Calculated properties

formula; symmetry; case; functional; remark; result; measured
Ti2TaNbN4; P3m1; -; r2SCAN; -; "unit-cell parameter a 3.208 Å; cell parameter along the c axis 11.29 Å; crystal density 7.023 g/cm3; average distance from each atom to its closest neighbor 1.947 Å"; -
Ca3SSe2; P-3m1; at 1 GPa; r2SCAN; -; "unit-cell parameter a 4.121 Å; cell parameter along the c axis 10.10 Å; crystal density 3.468 g/cm3; average distance from each atom to its closest neighbor 2.904 Å; shortest Se nearest-neighbour distance 2.937 Å; first-shell Se bond distance (max.) 2.938 Å"; -
aluminum nitride (AlN); P4_2/mnm; biaxially strained by +2% in the (110) plane; r2SCAN; -; "unit-cell parameter a 5.306 Å; cell parameter along the c axis 3.160 Å; crystal density 3.062 g/cm3; average distance from each atom to its closest neighbor 1.885 Å; shortest N nearest-neighbour distance 1.876 Å; first-shell N bond distance (max.) 1.928 Å"; unstrained AlN (P63mc): density = 3.24 g/cm³
NiCoIr10; I4/mmm; -; r2SCAN; -; "unit-cell parameter a 3.832 Å; cell parameter along the c axis 22.39 Å; crystal density 20.60 g/cm3; average distance from each atom to its closest neighbor 2.654 Å"; -
orthorhombic iron diselenide; -; biaxially strained by +2% in the (010) plane; r2SCAN; -; "unit-cell parameter a 4.878 Å; b-axis length 5.730 Å; cell parameter along the c axis 3.654 Å; crystal density 6.951 g/cm3; average distance from each atom to its closest neighbor 2.367 Å; shortest Se nearest-neighbour distance 2.367 Å"; "FeSe2 (Pnnm): a = 4.8, b = 5.782, c = 3.583 Å (diffraction, on the paper's own axes); unstrained FeSe2 (Pnnm): density = 7.134 g/cm³ (300 K)"
zirconia (ZrO2); C2/m; -; r2SCAN; -; "unit-cell parameter a 6.146 Å; b-axis length 8.927 Å; cell parameter along the c axis 5.739 Å; crystal density 4.577 g/cm3; average distance from each atom to its closest neighbor 2.062 Å; interaxial angle β in the conventional cell 121.6 °"; ZrO2 (α, monoclinic, P21/c): density = 5.68 g/cm³ (293 K)
delafossite copper gallium oxide; -; -; r2SCAN; -; "unit-cell parameter a 2.966 Å; cell parameter along the c axis 17.15 Å; crystal density 6.302 g/cm3; average distance from each atom to its closest neighbor 1.884 Å; shortest Cu nearest-neighbour distance 1.850 Å; first-shell Cu bond distance (max.) 1.850 Å"; a = 2.98 Å (delafossite), density = 6.034 g/cm³ (X-ray)
MgHN; Ama2; -; HSE06; -; "unit-cell parameter a 5.530 Å; b-axis length 4.566 Å; cell parameter along the c axis 4.529 Å; crystal density 2.284 g/cm3; average distance from each atom to its closest neighbor 1.394 Å; mean nearest-neighbour (NN) distance of magnesium for a coordination number of 4 2.126 Å"; -
CsCl-type ruthenium aluminide; -; -; r2SCAN; -; "unit-cell parameter a 2.982 Å; crystal density 8.021 g/cm3; average distance from each atom to its closest neighbor 2.582 Å; shortest Al nearest-neighbour distance 2.582 Å; first-shell Al bond distance (max.) 2.582 Å"; a = 2.992 Å (quoted from Fleischer et al.), density = 7.95 g/cm³ (B2)
BaIr2Cu; R3m; -3.6% biaxial strain in the (0001) plane; r2SCAN; -; "unit-cell parameter a 4.203 Å; cell parameter along the c axis 16.87 Å; crystal density 11.30 g/cm3; average distance from each atom to its closest neighbor 2.642 Å; shortest Ir nearest-neighbour distance 2.430 Å; first-shell Ir bond distance (max.) 2.549 Å"; -
germanium disulfide (GeS2); Fdd2; uniaxial strain ε = +0.8% along [010]; PBEsol; -; "unit-cell parameter a 10.99 Å; b-axis length 22.73 Å; cell parameter along the c axis 7.971 Å; crystal density 2.737 g/cm3; average distance from each atom to its closest neighbor 2.230 Å; shortest S nearest-neighbour distance 2.228 Å"; "GeS2 (Fdd2): a = 11.66, b = 22.34, c = 6.86 Å (diffraction, on the paper's own axes); unstrained GeS2 (orthorhombic, Fdd2): density = 3.01 g/cm³"
In4PAsSb2; R3m; pressurized to 1 GPa; r2SCAN; -; "unit-cell parameter a 4.414 Å; cell parameter along the c axis 43.36 Å; crystal density 5.505 g/cm3; average distance from each atom to its closest neighbor 2.662 Å; shortest In nearest-neighbour distance 2.557 Å; first-shell In bond distance (max.) 2.819 Å"; -
barium hafnium sulfide (BaHfS3); Cmmm; -; HSE06; -; "unit-cell parameter a 6.909 Å; b-axis length 14.60 Å; cell parameter along the c axis 4.964 Å; crystal density 5.465 g/cm3; average distance from each atom to its closest neighbor 2.639 Å"; -
Ga3In2BP6; Pmm2; -; r2SCAN; -; "unit-cell parameter a 3.819 Å; b-axis length 3.819 Å; cell parameter along the c axis 16.77 Å; crystal density 4.316 g/cm3; average distance from each atom to its closest neighbor 2.340 Å"; -
γ-tungsten trioxide; -; -; PBEsol; doubtful: a label or description may not fit the structure that was computed; unit-cell parameter a 7.630 Å; a = 7.297, b = 7.528, c = 7.68 Å (monoclinic, powder, P21/n setting, XRD Rietveld refinement, on the paper's own axes)
AlGa3SbP3; Pm; -; r2SCAN; -; "unit-cell parameter a 6.539 Å; b-axis length 3.963 Å; cell parameter along the c axis 6.874 Å; crystal density 4.202 g/cm3; average distance from each atom to its closest neighbor 2.395 Å; interaxial angle β in the conventional cell 90.01 °"; -
Rh2Co3Ni; C2/m; -; r2SCAN; -; "unit-cell parameter a 8.434 Å; b-axis length 2.604 Å; cell parameter along the c axis 7.215 Å; crystal density 10.17 g/cm3; average distance from each atom to its closest neighbor 2.522 Å; interaxial angle β in the conventional cell 114.5 °"; -
Y2ZnAl; P4/mmm; -; r2SCAN; -; "unit-cell parameter a 3.559 Å; cell parameter along the c axis 7.274 Å; crystal density 4.870 g/cm3; average distance from each atom to its closest neighbor 3.093 Å"; -
ZnCdMg2Se4; Cm; -; r2SCAN; -; "unit-cell parameter a 15.48 Å; b-axis length 4.188 Å; cell parameter along the c axis 7.254 Å; crystal density 4.328 g/cm3; average distance from each atom to its closest neighbor 2.526 Å; interaxial angle β in the conventional cell 117.7 °"; -
Ga2Li2S3Se; C2; -; r2SCAN; -; "unit-cell parameter a 11.80 Å; b-axis length 5.617 Å; cell parameter along the c axis 5.685 Å; crystal density 3.283 g/cm3; average distance from each atom to its closest neighbor 2.335 Å; interaxial angle β in the conventional cell 118.1 °"; -
Be2Cd2ZnHgS6; Cm; -; r2SCAN; -; "unit-cell parameter a 20.44 Å; b-axis length 3.834 Å; cell parameter along the c axis 6.673 Å; crystal density 4.708 g/cm3; average distance from each atom to its closest neighbor 2.280 Å; interaxial angle β in the conventional cell 109.0 °"; -
Sn3Ge2C; I-4m2; -; r2SCAN; -; "unit-cell parameter a 4.070 Å; cell parameter along the c axis 17.43 Å; crystal density 5.905 g/cm3; average distance from each atom to its closest neighbor 2.463 Å; shortest Sn nearest-neighbour distance 2.336 Å; first-shell Sn bond distance (max.) 2.595 Å"; -
Au3Pt2Sr; P6/mmm; -; r2SCAN; -; "unit-cell parameter a 5.602 Å; cell parameter along the c axis 4.469 Å; crystal density 14.61 g/cm3; average distance from each atom to its closest neighbor 2.838 Å"; -
SnIn2BeAs2P2; C2; pressurized to 1 GPa; HSE06; -; "unit-cell parameter a 12.87 Å; b-axis length 5.702 Å; cell parameter along the c axis 5.698 Å; crystal density 5.030 g/cm3; average distance from each atom to its closest neighbor 2.345 Å; shortest As nearest-neighbour distance 2.292 Å"; -
HgCd3S2Se2; R3m; -; r2SCAN; -; "unit-cell parameter a 4.256 Å; cell parameter along the c axis 41.68 Å; crystal density 5.790 g/cm3; average distance from each atom to its closest neighbor 2.588 Å"; -
Ni2FeTe4; C2/m; pressurized to 7.5 GPa; r2SCAN; -; "unit-cell parameter a 12.12 Å; b-axis length 3.826 Å; cell parameter along the c axis 6.505 Å; crystal density 8.742 g/cm3; average distance from each atom to its closest neighbor 2.518 Å; shortest Te nearest-neighbour distance 2.508 Å"; -
diamond (carbon); -; uniaxial strain ε = +2.4% along [111]; r2SCAN; -; "unit-cell parameter a 3.587 Å; crystal density 3.460 g/cm3; average distance from each atom to its closest neighbor 1.544 Å; shortest C nearest-neighbour distance 1.544 Å; first-shell C bond distance (max.) 1.579 Å; mean lateral strain ε_lat -0.101 %"; unstrained C (diamond, Fd-3m): a = 3.567 Å (300 K), density = 3.51 g/cm³ (type IIa)
AlSc2N3; P-3m1; biaxially strained by +1.6% in the (0001) plane; r2SCAN; -; "unit-cell parameter a 3.141 Å; cell parameter along the c axis 7.488 Å; crystal density 4.125 g/cm3; average distance from each atom to its closest neighbor 2.185 Å; shortest Al nearest-neighbour distance 2.132 Å; first-shell Al bond distance (max.) 2.132 Å"; -
BaMg2Cu2; I4/mmm; -0.75% uniaxial strain along [001]; r2SCAN; -; "unit-cell parameter a 4.412 Å; cell parameter along the c axis 12.09 Å; crystal density 4.416 g/cm3; average distance from each atom to its closest neighbor 2.838 Å; shortest Ba nearest-neighbour distance 3.381 Å; first-shell Ba bond distance (max.) 3.742 Å"; -
Cd5MgS6; Cm; -; r2SCAN; -; "unit-cell parameter a 7.152 Å; b-axis length 12.39 Å; cell parameter along the c axis 7.153 Å; crystal density 4.327 g/cm3; average distance from each atom to its closest neighbor 2.505 Å; interaxial angle β in the conventional cell 109.5 °"; -
YRuGeSi2; Fmm2; -; r2SCAN; -; "unit-cell parameter a 5.904 Å; b-axis length 5.907 Å; cell parameter along the c axis 10.08 Å; crystal density 6.024 g/cm3; average distance from each atom to its closest neighbor 2.477 Å; mean nearest-neighbour (NN) distance of yttrium for a coordination number of 17 3.252 Å"; -
AgNi3Fe2; P4/mmm; -; PBEsol; -; "unit-cell parameter a 2.562 Å; cell parameter along the c axis 10.71 Å; crystal density 9.347 g/cm3; average distance from each atom to its closest neighbor 2.470 Å"; -